1. CeHg (space group Pm-3m): PBEsol electronic density of states near the Fermi level (within about 0.4 eV) 4.453 states/eV per atom, spin polarization near the Fermi level 67.90 %, maximum site-projected spin moment 0.990 Bohr magnetons
2. In3LiP2Se2 (space group P-4m2): PBEsol (remark: without LO-TO splitting) maximum zone-center phonon frequency (no LO-TO splitting) 354 1/cm
3. 4H-SiC (space group P63mc), at 5 GPa: GFN1-xTB (tight binding) cell volume per atom 11.0 A^3/atom; vs lab value: SiC (27-layer polytype, R3m) at ambient pressure: volume = 10.34 Å³/atom (diffraction)
4. InNi5 (space group P-62m): r2SCAN (remark: doubtful) formation energy per atom 0.02 eV atom⁻¹
5. 1T-hafnium disulfide (space group P-3m1), pressure: 8 GPa: GW (G0W0 from PBE) theoretical minimum vertical band gap 2.304 eV
6. GeK2MgS3Se (space group Cm): r2SCAN ε(0) 7.6
7. AlAs3NSb3 (space group Cm), +3% isotropic strain within the (001) plane: PBEsol lattice parameter along the a axis 15.74 Å, b 3.983 Å, cell length c 6.336 Å, crystal density 5.282 g/cm³, nearest-neighbor distance averaged over all atoms 2.363 Å, distance from aluminum to the closest atom in its first coordination shell 1.855 Å
8. WMoSn (space group I4/mmm), at 4.5 GPa: HSE06 (remark: without LO-TO splitting) maximum zone-center phonon frequency (no LO-TO splitting) 272 1/cm
9. Ca2O8Sn3 (space group C2/m), +2% uniaxial strain parallel to [010]: PBEsol (remark: without LO-TO splitting) maximum zone-center phonon frequency (no LO-TO splitting) 602 1/cm
10. SrCaLi (space group P4/nmm): HSE06 theoretical band gap 0.00 eV
11. SnH4 (stannane) (space group C2/c), pressure: 8 GPa: r²SCAN+rVV10 softest optical mode frequency at q = 0 (negative if unstable) 65.08 1/cm
12. Ag2F8LaSc (space group I4/mmm): BLYP (remark: doubtful) direction-averaged hole mass mh (harmonic mean) 8.890 m_e
13. AsCd2CsKP (space group C2/m): r2SCAN direction-averaged hole mass mh (harmonic mean) 0.097 m_e, max. Γ phonon freq. (computed cell) 284.2 1/cm, mixing energy relative to CsKCd2P2 and CsKCd2As2 in the P-3m1 structure 1.312 meV atom⁻¹
14. Bi4SSe2 (space group R-3m), pressure: 1.5 GPa: LDA (remark: without LO-TO splitting) maximum zone-center phonon frequency (no LO-TO splitting) 225 1/cm
15. Ga3In2As4Sb (space group Cm): PBEsol cell volume per atom 25.9 A^3/atom
16. CdNi2Sr (space group R-3m): MACE-MPA-0 (machine-learned potential) cell volume per atom 22.2 A^3/atom
17. Al4As3P (space group P-4m2): LDA cell volume per atom 21.6 A^3/atom
18. Mo5Si (space group Cmmm): PET-OMat-S (machine-learned potential) formation energy per atom -0.06 eV atom⁻¹
19. CaMoN2 (space group P6_3/mmc): r2SCAN (remark: without LO-TO splitting) maximum zone-center phonon frequency (no LO-TO splitting) 775 1/cm
20. CsI6LuRb2 (space group R3): PBEsol G_VRH 2.84 GPa, Young's modulus (Voigt–Reuss–Hill average) 7.75 GPa, c11 15.79 GPa, c12 10.71 GPa, c13 7.88 GPa
21. WO3 (tungsten(VI) oxide) (space group P2_1/c), +1.2% [001]/[010] shear strain: PET-OMat-S (machine-learned potential) softest optical mode frequency at q = 0 (negative if unstable) -31.33 1/cm
22. TaNbO2Br4I2 (space group Cm): LDA (remark: doubtful: it includes the strain energy of another functional's geometry) formation energy per atom -1.67 eV atom⁻¹
23. Ca6S5Se (space group P-62m): PBEsol c13 26.17 GPa, c33 139.0 GPa, c44 37.08 GPa, ν (Hill average) 0.237, polycrystalline longitudinal sound velocity 6.160 km s⁻¹, polycrystalline transverse sound velocity 3.618 km s⁻¹
24. B4Co2LaRu2Y (space group C222), +1.5% uniaxial strain parallel to [100]: LDA theoretical band gap 0.00 eV